At the DFT (PBE) level, trigonal BaSi2 ((0001) biaxial strain, ε∥ = -4.5%, ε⊥ = 0) shows a mean nearest-neighbour distance of 2.642 Å, a shortest bond length from Si to its first coordination sphere of 2.347 Å and a longest Si bond length in the first coordination shell of 2.347 Å.
At the PET-OMat-S (machine-learned potential) level, zinc-blende FeN shows a V/N of 9 Å3/atom. Experiment gives it a volume of 9.99 Å³/atom (diffraction).
At the DFT (PBEsol) level, In3AlN4 (space group C2/m) (uniaxial ε_[001] = +2%, ε⊥ = 0) shows a mean nearest-neighbour distance of 2.176 Å, a shortest bond length from Al to its first coordination sphere of 2.090 Å and a longest Al bond length in the first coordination shell of 2.276 Å.
According to r2SCAN meta-GGA, In6AsSb5 (space group P3m1) (+2% biaxial strain in the (0001) plane) has a V/N of 35 Å3/atom.